Computed values

Q: What does hybrid DFT (HSE06) give for monoclinic LaBiOS₂ (P2₁/m)?
A: The theoretical band gap is 1.25 eV.
Measurements on LaBiOS2 (P4/nmm) find an optical gap of 1.0 eV (from a Tauc plot that assumes a direct transition, at an unstated temperature, by diffuse reflectance, on a powder).

Q: What does r2SCAN+rVV10 give for orthorhombic Ag₂MnSiSe₄ (Pmn2₁)?
A: The formation energy is -0.46 eV atom⁻¹.